HSE03 predicts that Hg2MgS2Se (I-4m2) has a calculated energy gap of 0.96 eV. PBEsol0 gives Bi_{Ge} in ZrGeO4 (P4/nbm) (sublattice concentration 1/4) a calculated largest eigenvalue gap in the neighborhood of the Fermi level of 2.463 eV, a calculated ε(lowest unoccupied) − ε(highest occupied) of 1.662 eV, a total magnetic moment per cell of 1 μB and a largest local magnetic moment (spin contribution) of 0.145 μB. r2SCAN predicts that Li_{i}^{0} in WIrO5 (Amm2) (28-atom supercell) has a density of states within about 0.4 eV of the Fermi energy of 0.264 states/eV per atom. WC predicts that Cd_{Al} (next to 6 Al, 2 Ir and 6 Pt) in Al4NiPt2Ir (Pmm2) (dopant: Cd, 12.5%) has a density of states within about 0.4 eV of the Fermi energy of 0.354 states/eV per atom. PBEsol gives HfTi5N6 (P2/m) a formation energy from the elements of -1.94 eV per atom. PBEsol predicts that Al_{Sn} (4-fold site) in SnSi2CGe2 (P3m1) (sublattice concentration 1/6) (remark: doubtful) has a total magnetic moment per cell of 0.375 μB and a largest local magnetic moment (spin contribution) of 0.043 μB. r2SCAN predicts that Al2GaScO6 (R3) (remark: doubtful) has a hole effective mass (harmonic mean over directions) of 4.403 m_0. r2SCAN gives SnPb4S3Te2 (I4mm) a formation energy from the elements of -0.52 eV per atom. r2SCAN+D3(BJ) gives Bi_{Te} (site 2 of 2) in SnSTe (P3m1) (sublattice concentration 1/8) a density of states within about 0.4 eV of the Fermi energy of 0.387 states/eV per atom. PBEsol predicts that the (10-10) facet of Ga2ZnNi (P-3m1) (6.7 Å thick film) has an average nearest-neighbor distance of 2.348 Å, a slab thickness between the outermost nuclei of 4.880 Å and a shortest interatomic distance d_min of 2.312 Å. PBEsol predicts that the (11-20) facet of NbNaO3 (R3c) (5.5 Å thick film) has a conduction band minimum below the vacuum level of 2.47 eV. PET-OMat-S+D3(BJ) (machine-learned potential) predicts that Te_{Se} (site 6 of 6) in SnZrHfSe6 (P3m1) (sublattice concentration 1/24) has a substitutional energy of 0.79 eV. HSE06@PBE predicts that the (100) facet of alpha-CdSO4 (9.9 Å thick film) has a valence band maximum below the vacuum level of 8.98 eV. r2SCAN predicts that the (100) surface of NbWCr2N2 (P4/nmm) (6.0 Å film) (remark: doubtful: it includes the strain energy of another functional's geometry) has a specific surface energy of 3.16 J m⁻². SevenNet-0 (machine-learned potential) gives the (10-10) facet of AlRhTh (P-62m) (12.3 Å thick film) a specific surface energy of 1.06 J m⁻². PBEsol predicts that GaSbSTe2 (Imm2) has a formation energy from the elements of -0.08 eV per atom. Experiment gives Al0.5In0.5N (alloy, wurtzite, P63mc) an optical gap of 2.56 eV (film, sputtered on sapphire, degenerate n-type 10^20-10^21 cm-3, Burstein-Moss shifted). BLYP gives AlInN2 (P3m1) a calculated largest eigenvalue gap in the neighborhood of the Fermi level of 1.203 eV and a calculated ε(lowest unoccupied) − ε(highest occupied) of 1.203 eV. PBEsol gives Zn3Ni2Si (Fd-3m) (remark: doubtful) a density of states within about 0.4 eV of the Fermi energy of 0.317 states/eV per atom. When bulk LiSi2N3 (Cmc21) is measured, the band gap is 6.4 eV (powder). HSE06@PBE gives the (110) surface of LiSi2N3 (Cmc21) (13.7 Å film) a calculated energy gap of 5.09 eV. PBE+D3(BJ) predicts that a sheet of MoSSe (Imm2) (1 ML) has an electron effective mass of 0.57 m_0. r2SCAN predicts that MoW2N3 (Amm2) has a density of states within about 0.4 eV of the Fermi energy of 0.524 states/eV per atom. LDA gives a sheet of GeSSe (P3m1) (3 layers) (remark: doubtful) a workfunction of 5.75 eV. r2SCAN predicts that Cd5S3Se2 (I-4m2) has a length of lattice vector a of 4.237 Å and a lattice parameter c of 29.85 Å. r2SCAN predicts that the (10-10) facet of Al2Ru4NbTi (R-3m) (6.2 Å thick film) (remark: doubtful: it includes the strain energy of another functional's geometry) has a specific surface energy of 2.96 J m⁻².